DFT results

Task: estimate the PBE+D3(BJ) result for a (010) slab of Ag3O4 [P2_1/c] (t_film = 9.2 Å) (remark: doubtful: it includes the strain energy of another functional's geometry).
Answer: surface formation energy 1.24 J/m^2

Q: What does PBE give for TaN [P6_3/mmc]?
A: The formation energy per atom is -0.93 eV per atom.
Experiment gives TaN (phase not stated) a formation enthalpy of -58.2 kcal/mol (298 K).

Task: estimate the PBE+D3(BJ) result for a (11-20) slab of ordered GaAs0.5Sb0.5 [P3m1] (t_film = 8.4 Å).
Answer: calculated energy gap 1.11 eV
Experiment gives bulk GaAs0.5Sb0.5 (alloy, F-43m) a band gap of 0.81 eV.

Q: What does PBE give for BiPd [P6_3/mmc]?
A: The unit cell dimension a is 4.338 Å and the lattice constant c is 5.705 Å.
In the lab, it shows a = 4.23, c = 5.69 Å (sobolevskite).

Task: estimate the PBEsol result for a neutral Sb-site vacancy (V_Sb) in Na3SbO3 [I-43m] (28 atoms per supercell).
Answer: mean radial displacement of the defect's first coordination shell (positive outward) 0.270 Å and maximum displacement of a host atom from its unrelaxed position 0.271 Å

Q: What does vdW-DF-cx give for a substitutional Sc impurity at the Ti site (Sc_Ti) in TiPBr [Pmmn] (1 of 8 replaced) (remark: doubtful: the average over energy may be far from the value at the Fermi level itself, and can even change the other way)?
A: The density of states N(E) averaged over approximately E_F ± 0.4 eV is 0.268 states/eV per atom.

Task: estimate the r2SCAN result for the (110) surface of zinc-blende GaAs [F-43m] (4.0 Å film).
Answer: surface formation energy 0.57 J/m^2
Experimentally, the (110) surface of GaAs (F-43m) has a surface energy of 0.73 J/m² (single crystal, (110) face, indentation bend fracture).

Task: estimate the RPBE result for a substitutional N impurity at the O site (N_O) in Pd2Zr4O [Fd-3m] (1 of 4 replaced).
Answer: density of states N(E) averaged over approximately E_F ± 0.4 eV 0.951 states/eV per atom

Task: estimate the r2SCAN result for a sheet of hexagonal MoTe2 (3L).
Answer: electron affinity (EA) 3.95 eV
As measured, MoTe2 (P63/mmc) has an electron affinity of 4.14 eV (film, 5.6 nm, UPS valence edge combined with the Tauc gap).

Task: estimate the PBE result for InScGaYN4 [Pmm2].
Answer: average distance between Ga and its 6 nearest neighbours 2.246 Å

Task: estimate the WC result for ordered PbSe0.5S0.5 [P4/mmm].
Answer: bulk modulus K 56 GPa

Task: estimate the MACE-MPA-0 (machine-learned potential) result for PtIrGeSi [Pmn2_1].
Answer: bulk modulus K 192 GPa